Computed values

compound, space group, case, theory, remark, result, experiment
baddeleyite-type HfO2, -, -2% uniaxial deformation along [010], PBE, -, electron effective mass m* 2.05 mₑ, -
layered perovskite Sr2RuO4, I4/mmm, -0.75% biaxial strain in the (001) plane, PBEsol, -, out-of-plane strain ε_⊥ for the (001) orientation 0.425 %, -
SrHfO3, Pnma, +3.6% biaxial strain in the (001) plane, PBEsol, -, calculated E_g 3.87 eV, "SrHfO3 (Pnma): band gap = 6.1 eV (film, spectroscopic ellipsometry)"
Y3In2Al2GaN8, Cm, -2.4% uniaxial strain along [100], PBE0+D3(BJ), -, calculated E_g 3.12 eV, -
Ag3Sn, P-6m2, -, r2SCAN, -, mean atomic volume 19.5 Å³/atom, Ag3Sn (Pmmn): volume = 18.49 Å³/atom (diffraction)
InGaAlN3, Cc, biaxially strained by +1.2% in the (100) plane, HSE06@PBE, -, calculated E_g^dir 2.707 eV, -
ordered Ge0.25Si0.75, R3m, -, PET-OMAD-S (machine-learned potential), -, mean atomic volume 20.6 Å³/atom, -
ZrPtS4, -, freestanding sheet, LDA, -, calculated E_g^dir 0.945 eV, -
MgCuF4, Cmmm, -, PBEsol, -, net spin moment 0.17 μB per atom, -
MgZn3Se2Te2, P3m1, biaxially strained by +0.8% in the (0001) plane, PET-OMat-S (machine-learned potential), -, mean atomic volume 27.9 Å³/atom, -
ordered Mg0.5Zn0.5O, Pmmn, +1.2% uniaxial deformation along [001], r2SCAN, -, electron effective mass m* 0.29 mₑ, -
chalcostibite-type CuSbSe2, -, "+2.4% equibiaxial strain in (010), other strain components zero", PBEsol0, -, calculated E_g^dir 1.804 eV, -
MnGa4, Im-3m, biaxially strained by +3.6% in the (001) plane, RPBE, -, calculated E_g 0.00 eV, "unstrained MnGa4 (Im-3m): band gap = 0 eV (a metal, no gap)"
epsilon-TiO, -, -, MACE-MPA-0 (machine-learned potential), -, relative total energy (C2/m phase taken as zero) 60.32 meV atom⁻¹, -
LiAgF2, R-3m, -2% uniaxial deformation along [1-100], PBE+D3(BJ), doubtful, hole effective mass (harmonic mean over directions) 1.116 mₑ, -
SrBiSbO6, P312, -, r2SCAN, without LO-TO splitting, highest optical phonon frequency at Γ 643 cm^-1, -